* InGaO3 in Cm: PBE+rVV10L calculated band gap 1.03 eV; vs experiment: InGaO3 (β-Ga2O3 type, C2/m): band gap = 3.3 eV (approximate)
* W in Im-3m: DFT-PBE density 18.93 g/cm³, mean distance to the nearest neighbour 2.756 Å, lattice constant a 3.183 Å, mean distance from the W site to its 8 nearest neighbours 2.756 Å; vs experiment: density = 19.3 g/cm³ (bulk), a = 3.158 Å (bcc, 293 K)
* SnWO₅ in Pm: PET-OMat-S (machine-learned potential) (remark: without LO-TO splitting) highest zone-center phonon 839 cm⁻¹
* ZrTiSe2S2 in P3m1: PBE+D3(BJ) lattice constant a 3.556 Å, lattice constant c 23.13 Å, density 4.734 g/cm³, mean distance to the nearest neighbour 2.552 Å, shortest distance from Zr to its first shell of neighbours 2.540 Å, longest distance from Zr to its first shell of neighbours 2.657 Å
* Ta₂NbV₃N₆ in P-6, +2% biaxial strain in the (0001) plane: vdW-DF-C09 (remark: doubtful: the average over energy may be far from the value at the Fermi level itself, and can even change the other way) density of states within about 0.4 eV of the Fermi level 0.240 states/eV per atom
* Au4N3Br2Cl in C2, +3% uniaxial strain along [100]: DFT-PBE volume 21.0 Å³ per atom
* GePH6F, sheet: DFT-PBEsol (remark: doubtful) ionization energy 7.24 eV
* ordered Zr₀.₅Ti₀.₅O₂ in Pmma: DFT-HSE06 calculated band gap 3.57 eV; vs experiment: Zr0.5Ti0.5O2 (alloy, Pbcn): band gap = 3.65 eV (diffuse reflectance at room temperature)
* WVO₄ in Cmmm, spins alternating (110) planes: DFT-PBE volume 10.8 Å³ per atom
* AuAg2Sn in Ama2: DFT-PBE density of states within about 0.2 eV of the Fermi level 0.268 states/eV per atom
* K2BaMgP2O8 in P-3m1, -0.5% biaxial strain in the (0001) plane: TPSS calculated smallest direct gap 5.932 eV
* Hf2S2SeTe in Pm, -1% uniaxial strain along [010]: DFT-PBEsol (remark: doubtful: the average over energy may be far from the value at the Fermi level itself, and can even change the other way) density of states within about 0.4 eV of the Fermi level 0.341 states/eV per atom